When CaSrGe (space group F-43m) is calculated with DFT (r2SCAN) (remark: without LO-TO splitting), the highest Γ-point phonon frequency is 160 cm⁻¹.
We ran HSE06+D3 on epsilon-indium monoselenide (remark: without LO-TO splitting) and found that its highest Γ-point phonon frequency is 230 cm⁻¹. When InSe (P-6m2) is measured, the highest zone-centre phonon is 226 cm⁻¹ (Raman scattering).
When ZrRhCuSn (space group F-43m) is calculated with DFT-PBEsol (remark: without LO-TO splitting), the highest Γ-point phonon frequency is 186 cm⁻¹.
We ran DFT-PBEsol on B33 ZrNi (space group Cmcm) (remark: without LO-TO splitting) and found that its highest Γ-point phonon frequency is 223 cm⁻¹.
We ran DFT (LDA) on CuCd2InSe4 (space group Cm) (+2% biaxial strain in the (010) plane) (remark: without LO-TO splitting) and found that its highest Γ-point phonon frequency is 205 cm⁻¹.
We ran DFT (r2SCAN) on Si3Ni2 (space group Immm) (on the lattice of Al3Ni2) (remark: without LO-TO splitting) and found that its highest Γ-point phonon frequency is 275 cm⁻¹.
We ran DFT-PBEsol on BaSnSb2O8 (space group P-3m1) (remark: without LO-TO splitting) and found that its highest Γ-point phonon frequency is 888 cm⁻¹.
When double perovskite Ba2YSbO6 (space group Fm-3m) is calculated with DFT-PBEsol (remark: without LO-TO splitting), the highest Γ-point phonon frequency is 750 cm⁻¹.
We ran DFT-PBEsol on CsNa2Sb (space group Fm-3m) (remark: without LO-TO splitting) and found that its highest Γ-point phonon frequency is 129 cm⁻¹.
When MgHg5S2Te4 (space group P3m1) is calculated with DFT (r2SCAN) (remark: without LO-TO splitting), the highest Γ-point phonon frequency is 271 cm⁻¹.
When CClN (space group Pmmn) (at 1.5 GPa) is calculated with rVV10 (remark: without LO-TO splitting), the highest Γ-point phonon frequency is 2222 cm⁻¹. Experimentally, CClN (Pmmn) at ambient pressure has a highest zone-centre phonon of 2210 cm⁻¹ (polycrystal, 78 K, Raman).
When thallium(I) hexafluorophosphate (space group R-3m) is calculated with DFT (r2SCAN) (remark: without LO-TO splitting), the highest Γ-point phonon frequency is 797 cm⁻¹.
When In4GaAs4Sb (space group R3m) is calculated with DFT (r2SCAN) (remark: without LO-TO splitting), the highest Γ-point phonon frequency is 245 cm⁻¹.
We ran DFT (LDA) on In2SnS (space group I-42d) (+0.75% biaxial strain in the (001) plane) (remark: without LO-TO splitting) and found that its highest Γ-point phonon frequency is 236 cm⁻¹.
When Mg3Mn3Se4Te2 (space group P3m1) (+3% biaxial strain in the (0001) plane, other dimensions held) is calculated with CHGNet 0.3.0+D3(BJ) (machine-learned potential) (remark: not the ground state; without LO-TO splitting), the highest Γ-point phonon frequency is 240 cm⁻¹.
We ran SevenNet-0 (machine-learned potential) on MgAuZn2 (space group P4/mmm) (remark: without LO-TO splitting) and found that its highest Γ-point phonon frequency is 222 cm⁻¹.
When L12 Ni3Fe (space group Pm-3m) (+1.2% biaxial strain in the (001) plane) is calculated with DFT-PBEsol (remark: without LO-TO splitting), the highest Γ-point phonon frequency is 286 cm⁻¹.
When α-ThSi2-type lanthanum digermanide (space group I41/amd) is calculated with PET-MAD-S 1.6 (machine-learned potential) (remark: without LO-TO splitting), the highest Γ-point phonon frequency is 202 cm⁻¹.
When MoSi2-type FeAl2 is calculated with PET-OMAD-S (machine-learned potential) (remark: without LO-TO splitting), the highest Γ-point phonon frequency is 449 cm⁻¹.
When cobalt orthovanadate (space group P-1) is calculated with hybrid DFT (HSE06) (remark: without LO-TO splitting), the highest Γ-point phonon frequency is 925 cm⁻¹.
When TaIr3 (space group P63/mmc) is calculated with DFT (r2SCAN) (remark: without LO-TO splitting), the highest Γ-point phonon frequency is 211 cm⁻¹.
When CoW (space group Pm-3m) (on the lattice of CoFe) is calculated with HSE12s (remark: without LO-TO splitting), the highest Γ-point phonon frequency is 308 cm⁻¹.
We ran HSE06+D3(BJ) on InAl2Se3 (space group C2/m) (remark: without LO-TO splitting) and found that its highest Γ-point phonon frequency is 455 cm⁻¹.
When Sc3Pt2Al (space group Immm) is calculated with hybrid DFT (HSE06) (remark: without LO-TO splitting), the highest Γ-point phonon frequency is 355 cm⁻¹.
We ran DFT (r2SCAN) on CsAuMgTe2 (space group Cmme) (+3% biaxial strain in the (010) plane) (remark: without LO-TO splitting) and found that its highest Γ-point phonon frequency is 276 cm⁻¹.
When D022 VNi3 (+0.75% biaxial strain in the (001) plane) is calculated with hybrid DFT (HSE06) (remark: without LO-TO splitting), the highest Γ-point phonon frequency is 278 cm⁻¹.
We ran DFT (r2SCAN) on spinel zinc gallate (space group Fd-3m) (+3% uniaxial strain along [110], other dimensions held) (remark: without LO-TO splitting) and found that its highest Γ-point phonon frequency is 682 cm⁻¹. When unstrained ZnGa2O4 (Fd-3m) is measured, the highest zone-centre phonon is 714 cm⁻¹ (Raman).
When AlB2-type ZrB2 (space group P6/mmm) (+1% biaxial strain in the (10-10) plane, other dimensions held) is calculated with DFT-PBEsol (remark: without LO-TO splitting), the highest Γ-point phonon frequency is 781 cm⁻¹.
We ran DFT (r2SCAN) on YSc2InN4 (space group Pmmm) (remark: without LO-TO splitting) and found that its highest Γ-point phonon frequency is 620 cm⁻¹.
We ran DFT-PBEsol on ordered Rb0.75K0.25I2 (space group Cm) (remark: without LO-TO splitting) and found that its highest Γ-point phonon frequency is 152 cm⁻¹.
We ran DFT (r2SCAN) on TaCo2Al (space group Fm-3m) (-2.25% uniaxial strain along [110], other dimensions held) (remark: without LO-TO splitting) and found that its highest Γ-point phonon frequency is 352 cm⁻¹.
When Zn2HgSe2Te (space group Cm) is calculated with Stillinger-Weber (force field) (remark: without LO-TO splitting), the highest Γ-point phonon frequency is 321 cm⁻¹.